Calculations on Ca2MgWO6 in No. 148 with r²SCAN yield a formation energy of -2.99 eV per atom. With DD-RSH-CAM with spin-orbit coupling, we obtain for ScOI in No. 59 a computed E_g^dir − E_g (DD-RSH-CAM) of 0.05 eV. Calculations on Ho2Cu2GaSi in No. 156 with r²SCAN (remark: 4f moments left out) yield a net spin moment of 0.00 μB/atom. With PBEsol, we obtain for V4AlGeC2 in P-6m2 an electrical resistivity of a square nanowire 8 nm wide at room temperature of 20.1 μΩ cm. With HSE06, we obtain for Sc2Ta4O2Se11 in P-1 a computed bandgap of 1.10 eV. Calculations on Sr3Mg5BeN6 in No. 36 with r2SCAN+rVV10, averaged at 300 K yield an avg. m_h* of 2.79 m_e. Calculations on ZrO2 in No. 62 with r²SCAN yield a static dielectric constant ε_0 of 17.9. Experimentally, ZrO2 (phase not stated) has a static permittivity of 25. Calculations on CdGeN2 in No. 122 with r²SCAN yield a density ρ of 6.74 g cm⁻³. Calculations on RhHgCd in Pmmm with r²SCAN yield a mean atomic volume of 20.9 Å^3/atom. Calculations on Bi2O2S in No. 58 with r²SCAN yield a high-frequency dielectric constant ε_∞ (r2SCAN) of 9.23. With r²SCAN, we obtain for Bi2ZnO3Cl2 in Pnma a clamped-ion dielectric permittivity ε(∞) of 4.23. With HSE06, we obtain for Pb5Ta4O15 in No. 166 a formation energy of -2.14 eV per atom. With r²SCAN, we obtain for CaTi3N4 in No. 166 a net spin moment of 0.00 μB/atom. With HSE06, we obtain for Ga2GeTe in No. 122 a computed direct gap E_g^dir of 1.03 eV. Calculations on ScSCl in No. 59 with r²SCAN yield a formation energy of -2.31 eV per atom. Calculations on Ca2CuPS in No. 194 (temperature: 300) with r²SCAN yield a lattice thermal conductivity along the most conductive direction at room temperature (BTE, r2SCAN) of 8.98 W/(m·K), a lowest directional κ_L at room temperature (r2SCAN) of 4.53 W/(m·K), a r2SCAN anisotropy ratio (max/min) of the lattice thermal conductivity κ_L at room temperature of 2.0, a directionally averaged lattice thermal conductivity κ_l at room temperature for a monoisotopic composition (Peierls–Boltzmann equation, r2SCAN) of 7.74 W/(m·K), a r2SCAN average phonon linewidth-to-frequency ratio at room temperature of 1.1 % and a r2SCAN BTE 4ph share of heat-carrying phonon scattering at room temperature of 7 %. Calculations on Ba2In13BiTe2 in Cmcm with r2SCAN+rVV10 yield a mean atomic volume of 30.4 Å^3/atom. With r²SCAN, we obtain for KIrO3 in No. 221 a computed bandgap of 0.00 eV. Calculations on KZnAs in No. 194 with r2SCAN+rVV10 yield a density ρ of 3.87 g cm⁻³, an energy above the lowest-energy combination of other phases of -100 meV/atom and a cohesive energy of the solid of 2.48 eV per atom. With r²SCAN, we obtain for Cu3Ga3SiSe8 in No. 81 a net spin moment of 0.00 μB/atom. Calculations on UBe16C9 in No. 166 with r²SCAN yield a density ρ of 4.29 g cm⁻³, an energy above the lowest-energy combination of other phases of 19 meV/atom, a cohesive energy of the solid of 5.45 eV per atom and a total DOS at the Fermi energy of 0.04 per eV per atom. Calculations on Ni4Be2H in P4/mmm with r²SCAN yield a ρ(300 K) of 6.8 μΩ cm. With r²SCAN, we obtain for SrS3 in No. 44 a computed bandgap of 1.05 eV. Calculations on Li6Co7Al16 in No. 225 with r²SCAN yield a net spin moment of 0.00 μB/atom. Calculations on LiBeAs in No. 129 with rev-vdW-DF2 yield a net spin moment of 0.00 μB/atom. With r²SCAN, we obtain for LaRh2P2 in No. 129 a density ρ of 7.96 g cm⁻³, an energy above the lowest-energy combination of other phases of 2 meV/atom, a cohesive energy of the solid of 5.55 eV per atom and a total DOS at the Fermi energy of 0.51 per eV per atom. With r²SCAN, we obtain for Ca2Cu in I4/mmm a net spin moment of 0.00 μB/atom. Calculations on ZnGa2GeO6 in No. 146 (temperature: 300, carriers: electrons, doping: 19) with r²SCAN yield an electron drift mobility along the second-best axis at room temperature from AMSET of 284 cm²/Vs, a fraction of electron scattering due to polar phonons in the pure crystal at room temperature of 90 %, an electron POP scattering rate at room temperature (undoped crystal) of 21.7 per ps, a μ_n from AMSET at room temperature and 10¹⁹ electrons/cm³ of 192 cm²/Vs, an electrical conductivity at an electron concentration of 10¹⁹ cm⁻³ and 300 K (AMSET) of 307 S/cm and a peak dimensionless figure of merit for electron carriers at room temperature with an assumed phonon thermal conductivity κ_ph of 0.11. Calculations on Li2AlO2F in No. 164 with r²SCAN yield a density ρ of 3.19 g cm⁻³ and a cohesive energy of the solid of 5.25 eV per atom. With r²SCAN, we obtain for Mg3Pt in No. 140 a mean atomic volume of 17.9 Å^3/atom. Experiment gives Mg3Pt (P63/mmc) a volume of 18.87 Å³/atom (diffraction). Calculations on TiO2 in No. 65 with r²SCAN yield a formation energy of -3.28 eV per atom. In the lab, TiO2 (rutile, P42/mnm) shows a formation enthalpy of -945 kJ/mol (298.15 K). Calculations on Sr(PF6)F in P-1 with r²SCAN yield a density ρ of 3.56 g cm⁻³, an energy above the lowest-energy combination of other phases of -24 meV/atom and a cohesive energy of the solid of 4.59 eV per atom.